Computed values

## Ca3Co2O6 (R-3c)
r2SCAN+rVV10 results
calculated largest gap near EF: 1.577 eV
calculated HOMO-LUMO gap: 0.171 eV
lab value: Ca3Co2O6 (R-3c): band gap = 1.35 eV (film, UV-visible absorption)